Computed values

## Ca₂IrPtSn₄ [Amm2, #38]
SevenNet-l3i5 (machine-learned potential) results
θ_D from the mean sound velocity: 153.3 K

## Mn₂Fe₃Ga₃ [Pmmm, #47], neutral Fe vacancy (VFe) (site 2 of 3), supercell of 32 atoms
r2SCAN+rVV10 results
N(E) within ~0.4 eV of E_F: 0.532 states/eV per atom
spin polarization near the Fermi level: -25.39 %
largest local spin magnetic moment μ_spin: 3.371 μ_B

## NbAsTe [C2/m, #12], Nb-site W (WNb), 1/10 substitution
SCAN+rVV10 results
N(E) within ~0.4 eV of E_F: 0.598 states/eV per atom

## La2Pd6Zn [P-3m1], neutral La vacancy, 27-atom cell
r2SCAN results
N(E) within ~0.4 eV of E_F: 0.340 states/eV per atom

## ZrNi₃Si₂ [P6/mmm, #191], Zr-site Hf (HfZr), 1/6 substitution
PBEsol results
N(E) within ~0.4 eV of E_F: 0.823 states/eV per atom
spin polarization near the Fermi level: -2.34 %
net spin magnetisation per cell: 3.969 μ_B
largest local spin magnetic moment μ_spin: 0.152 μ_B

## La₂Y₃(112̄0) surface [R3̄m, #166], 3.6 Å thick layer
r2SCAN results
remark: doubtful: the cells may differ in a second way, such as a distortion that only some of them made, so their differences needn't come from the stated change
N(E) within ~0.2 eV of E_F: 2.858 states/eV per atom

## NaScP₂S₆ [Fdd2, #43], Sc-site Mg (MgSc), 1/4 substitution
r2SCAN+D3(BJ)-ATM results
substitutional energy: 3.36 eV

## dizirconium silicide [I4/mcm, #140]
SCAN results
N(E) within ~0.4 eV of E_F: 0.545 states/eV per atom

## Y₂ScAlO₆ [P2₁/c, #14]
MACE-MPA-0 (machine-learned potential) results
average volume per atom: 11.5 Å3/atom

## NiAu4Cu5 [P4/mmm], (110) surface, 6.2 Å film
AM05 results
remark: doubtful: it includes the strain energy of another functional's geometry
surface energy per unit area: 1.76 J/m²

## Y₃Sc₂InN₆(010) surface [Cmmm, #65], 7.1 Å thick layer
HSEsol results
ionisation energy: 3.95 eV

## Rh₅NiIn₆(001) surface [P2/m, #10], 20.5 Å thick layer
vdW-DF3-opt1 results
workfunction: 4.79 eV

## LaCN₂F [Cmcm, #63], La-site Lu (LuLa), 1/6 substitution
PBEsol results
substitutional energy: 0.69 eV

## hafnium oxide [P4₂/nmc, #137]
SevenNet-l3i5 (machine-learned potential) results
elastic modulus C44: 8.07 GPa
Voigt-Reuss-Hill Poisson ratio ν_VRH: 0.371
experiment: HfO2 (phase not stated): Poisson's ratio 0.2

## delta-GaSe [P63mc], Al substituting for Se (site 3 of 4), 1 in 24
DD-r2SCANH results
remark: doubtful: the cells may be in different spin or electronic states, so their differences needn't come from the stated change
calculated widest band gap in the vicinity of the Fermi level: 0.856 eV
calculated energy gap between occupied and unoccupied states: 0.000 eV
net spin magnetisation per cell: 0.000 μ_B
largest local spin magnetic moment μ_spin: 0.000 μ_B
experiment: GaSe (P63mc): band gap 3.5 eV (film, 1 layer, 77 K, scanning tunnelling spectroscopy)

## Co₈Ge [I4/mmm, #139], neutral Co vacancy (VCo) (next to 11 Co and 1 Ge), supercell of 27 atoms, under germanium-rich conditions
r2SCAN+rVV10 results
E_form: 1.65 eV

## YNbN₂(010) surface [Pnma, #62], 6.5 Å thick layer
LDA results
calculated bandgap energy: 0.00 eV

## Cd₄Zn₃S₄Se₃ [R3m, #160], neutral Cd vacancy (VCd) (site 1 of 4), 42-atom supercell, elemental reference states
HSE06 results
remark: doubtful: it includes the strain energy of another functional's geometry
E_form: 4.58 eV

## RbMgSbBr₆ [P312, #149], Br-site Te (TeBr), doped with 16.7% tellurium
r2SCAN results
lattice constant c: 7.835 angstrom
mean dopant-site bond length (CN = 2): 2.962 angstrom
relative change in mean atomic volume: 4.007 %

## BeCdSSe [P3m1], (11-20) surface, 13.3 Å film
r2SCAN+rVV10 results
ionisation energy: 5.42 eV

## Ti₄AgAl₅ [P4/mmm, #123]
r2SCAN+D3(BJ) results
N(E) within ~0.2 eV of E_F: 0.643 states/eV per atom

## CaGa₃Al [I4mm, #107]
PET-OMat-S (machine-learned potential) results
elastic modulus C11: 65.27 GPa
elastic modulus C12: 44.86 GPa
elastic modulus C13: 32.71 GPa
elastic modulus C33: 105.4 GPa
elastic modulus C44: -12.99 GPa

## Nb3Ag2 [Fmmm]
r2SCAN+SOC results
average volume per atom: 17.7 Å3/atom

## Hf₅Zn [Cmmm, #65]
EV93 results
N(E) within ~0.2 eV of E_F: 0.924 states/eV per atom

## Sr2CaAu [Pnma], (010) surface, 10.3 Å film
r2SCAN+SOC results
workfunction: 2.55 eV

## Ca₃ZnAl₃Ge₂ [P6̄2m, #189], neutral Zn-on-Ge antisite defect (ZnGe), 27-atom supercell, elemental reference states
MACE-MPA-0 (machine-learned potential) results
E_form: 0.70 eV

## AuHgS [C2/m]
MACE-MPA-0 (machine-learned potential) results
bulk elastic modulus: 26 GPa

## Ga₅P₂AsSb₂(010) surface [Imm2, #44], 8.1 Å thick layer
r2SCAN results
ionisation energy: 4.85 eV

## YbPd2Pt [P4/mmm]
OFR2 results
average volume per atom: 16.0 Å3/atom

## Mo₄C₃Si [Pmm2, #25], neutral N at an interstitial site (Nᵢ), 32-atom supercell, elemental reference states
r2SCAN+SOC results
remark: doubtful: it includes the strain energy of another functional's geometry
E_form: 1.74 eV

## Sc₃Ni₇P₄ [C2/m, #12], neutral Ni vacancy (VNi) (site 4 of 4), supercell of 28 atoms
HSEsol results
N(E) within ~0.4 eV of E_F: 0.398 states/eV per atom

## Ni3Si4 [C2/m]
HSE06 results
calculated bandgap energy: 0.00 eV